First-principles data

crystal; symmetry; system; expt.; theory; atomic volume [Å³/atom]
chalcopyrite GaAlAs2; I-42d; -; -; SevenNet-0 (machine-learned potential); 23.7
A15 Cr3Ge; -; -; -; LDA; 11.3
half-Heusler TiCoSb; F-43m; -; -; PBEsol; 16.4
scheelite-type ZrSiO4; -; -; volume = 10.09 Å³/atom (diffraction); PBE; 10.1
AgAl6; R-3; -; -; r²SCAN; 16.3
NaInSe2; R-3m; under biaxial strain of -3.6% in the (0001) plane; unstrained NaInSe2 (R-3m): volume = 23.79 Å³/atom (diffraction); PBEsol; 22.6
GaAl2N3; I-4m2; -; -; PET-MAD-S 1.6 (machine-learned potential); 10.8
3C-SiC; F-43m; +2% uniaxial strain along [110]; unstrained SiC (F-43m): volume = 10.35 Å³/atom (diffraction); LDA; 10.2